rhombohedral ZnCdSe<sub>2</sub> in R3m, No. 160 / PET-OMAD-S (machine-learned potential) / formation energy -0.60 eV per atom
monoclinic Mg<sub>4</sub>CaSrSb<sub>4</sub> in C2/m, No. 12 / AM05 / formation energy -0.72 eV per atom
tetragonal ZnBeS<sub>2</sub> in P-4m2, No. 115 / PBEsol / formation energy -0.93 eV per atom
hafnon (hafnium silicate) / PBEsol / formation energy -3.32 eV per atom [experiment: formation enthalpy -2050 kJ/mol (powder, 298 K, drop solution calorimetry)]